DFT results

Compound & Symmetry & System & Method & Remark & Result & experimental value \\
\hline
MgZn$_2$Bi$_2$ & #164 & - & PET-OMAD-S (machine-learned potential) & - & volume 24.9 Å³ per atom & - \\
tetragonal Mo2B & I4/mcm & - & PET-OMAD-S (machine-learned potential) & - & volume 11.9 Å³ per atom & volume = 12.15 Å³/atom (diffraction) \\
FePt$_2$Pd$_6$ & #12 & shear strain of +3% between the [001] and [010] directions & vdW-DF2 & - & density of states within about 0.2 eV of the Fermi level 1.085 states/eV per atom; spin polarisation near the Fermi level -11.57 %; largest spin moment on one atom 3.149 μB & - \\
Ruddlesden-Popper Ba$_2$SnO$_4$ & - & - & PBEsol & - & bulk modulus 110 GPa & - \\
Mg$_6$Pd$_2$AlGa & #25 & +0.5% uniaxial strain parallel to [010] & PBEsol & doubtful & energy relative to the unstrained cell 0.076 meV/atom & - \\
Ti$_2$MnIr$_2$CoAl$_2$ & #115 & - & PBEsol & - & density of states within about 0.2 eV of the Fermi level 0.335 states/eV per atom; shear modulus (Hill average) 117.5 GPa; Young's modulus (Hill average) 299.8 GPa; elastic constant C11 386.9 GPa; elastic constant C12 121.7 GPa; elastic constant C13 159.2 GPa & - \\
C2H12F6N2Si & C2/c & - & r²SCAN+D3(BJ) & without LO-TO splitting & top optical phonon 3427 cm⁻¹ & - \\
Sc$_2$CI$_2$ & #166 & initially C2/m & SevenNet-l3i5+D3(BJ) (machine-learned potential) & - & volume 22.1 Å³ per atom & - \\
CoRhAl & #216 & - & PBEsol & - & density of states within about 0.2 eV of the Fermi level 0.873 states/eV per atom; mean Fermi velocity 3.040 10⁵ m/s; spin polarisation near the Fermi level -60.47 %; largest spin moment on one atom 1.708 μB & - \\
AlGaS2Te & Imm2 & - & LDA & doubtful: it includes the strain energy of another functional's geometry & energy relative to the Pmm2 order 0.040 meV/atom & - \\
NbRh$_7$ & #225 & - & RPA@PBEsol & doubtful: it includes the strain energy of another functional's geometry & energy of formation -0.25 eV per atom & - \\
La4PtNi2Pd & Pmm2 & - & OFR2 & doubtful: it includes the strain energy of another functional's geometry & energy of formation -0.65 eV per atom & - \\